We ran HSE06@PBE on InGaN2 in Pm and found that its calculated energy gap is 1.20 eV. Experiment gives In0.5Ga0.5N (alloy, wurtzite, P63mc) a band gap of 1.75 eV (film, 295 K, optical absorption).
When Cs2LiSbI4Br2 in Pm is calculated with GGA-PBE, the calculated energy gap is 0.49 eV.
We ran r²SCAN+D3(BJ) on a two-dimensional crystal of BiSbTe3 in R3m (1 layer) and found that its calculated energy gap is 1.08 eV.
We ran PBE0@PBE on ordered In0.5Al0.5GaO3 in Cm and found that its calculated energy gap is 4.69 eV.
When In3PAs2 in P3m1 is calculated with optB88-vdW, the calculated energy gap is 0.00 eV. Experiment gives In3PAs2 (alloy, F-43m) a band gap of 0.7 eV (0 K, transmission edge and photoluminescence).
When ZrTiO4 in P21/m is calculated with WC, the calculated energy gap is 3.02 eV. Experimentally, ZrTiO4 (alloy, Pbcn) has a band gap of 3.65 eV (diffuse reflectance at room temperature).
We ran HSE on a two-dimensional crystal of ordered HfSe0.25S0.75Te and found that its calculated energy gap is 0.30 eV.
We ran optB88-vdW on a (10-10) surface slab of PtTe2 (about 14 Å thick, with S for the outermost Te) and found that its calculated energy gap is 0.00 eV.
We ran HSEsol on a two-dimensional crystal of ordered BiAsSe1.5Te1.5 and found that its calculated energy gap is 1.38 eV.
When ordered ReS0.75Se0.5Te0.75 in Cm is calculated with HSEsol, the calculated energy gap is 0.00 eV.
When trigonal In2S3 in P-3m1 is calculated with PBE+D3(BJ), the calculated energy gap is 0.52 eV. When In2S3 (γ, P-3m1) is measured, the optical gap is 1.88 eV (300 K, As-doped, absorption).
When a (001)-oriented CdIn2 surface in C2/m (7.6 Å film) is calculated with GGA-PBE, the calculated energy gap is 0.00 eV.